r2SCAN+U run on nickel molybdenum oxide Ni6MoO8 (Fm-3m) finished: formation energy = -1.29 eV per atom
r²SCAN run on lithium calcium cobalt nitride LiCa2CoN2 (Pmmm) finished: volume = 15.3 Å³ per atom
r2SCAN+rVV10 run on nickel iron oxide NiFeO3 (R32) finished: largest atomic moment = 3.19 μB, magnetisation = 0.00 T, size of the spin polarisation at Fermi level = 0.0 %
r2SCAN+rVV10 run on Al2Ge2O7 (P-31m) finished: volume = 12.5 Å³ per atom [measured: Al2Ge2O7 (C2/c): volume = 11.39 Å³/atom (diffraction)]
HSE run on cadmium gold indium selenide Cd2AuInSe4 (I-4) finished: theoretical least direct gap = 0.59 eV
HSE run on Ba2Fe2OSe2F2 (I4/mmm) finished: theoretical band gap = 2.97 eV
HSE run on silver yttrium telluride AgYTe2 (P3m1) finished: theoretical band gap = 1.79 eV
r2SCAN+rVV10 run on intermetallic CsBa3PbBi (Pmc21) finished: formation energy = -0.81 eV per atom